Simulation summary

spinel MgTm<sub>2</sub>Se<sub>4</sub> / DFT-HSE06 (remark: 4f levels left out) / computed band gap E<sub>g</sub> 2.23 eV
kesterite SnZnCu<sub>2</sub>Se<sub>4</sub> / DFT-HSE06 / computed direct gap E<sub>g</sub>^dir 0.88 eV / computed SOC-corrected band gap 0.81 eV / D<sub>calc</sub> 5.54 g/cm3 / energy relative to the most stable decomposition products -13 meV/atom; vs measured: band gap 1.0 eV (tetragonal), band gap 0.95 eV (tetragonal (kesterite or stannite), 300 K, spectroscopic ellipsometry), density 5.67 g/cm³
orthorhombic Bi<sub>2</sub>SiO<sub>5</sub> (space group Cmc2<sub>1</sub>, No. 36) / a fit to the RPA's screening (on r2SCAN's bands) / range-separation parameter μ 1.35 Å⁻¹
SrMg6Zn3 (space group C2/m) / r2SCAN+rVV10 / weighted surface energy γ̄ (Wulff shape) 0.927 J m⁻² / largest {hkl} Wulff area fraction 16 % / flatness of the minimum-surface-energy crystal shape 1.02 / degree of elongation of the equilibrium particle shape 1.03 / equilibrium crystal shape (ECS) sphericity Ψ 0.96 / formation energy of a 5 nm nanoparticle 0.039 eV per atom
CrSi<sub>23</sub>O<sub>48</sub> (space group C2, No. 5) / DFT-r2SCAN / incompressibility 38 GPa
In<sub>2</sub>Mg<sub>2</sub>Te<sub>5</sub> (space group P-3m1, No. 164) / DFT-r2SCAN / ΔE<sub>f</sub> -0.70 eV per atom
Mo<sub>4</sub>VGe<sub>3</sub> (space group I4/mcm, No. 140), (1 0 0) face / DFT-r2SCAN / adsorption energy of intact NH<sub>3</sub> (r²SCAN) -1.02 eV
Sc4GeS3 (space group I4/mmm) / DFT-r2SCAN / degree of elongation of the equilibrium particle shape 1.07 / flatness of the minimum-surface-energy crystal shape 1 / weighted surface energy γ̄ (Wulff shape) 0.70 J m⁻² / formation energy of a 5 nm nanoparticle -1.737 eV per atom / equilibrium crystal shape (ECS) sphericity Ψ 0.81 / {001} Wulff area fraction 31.8 %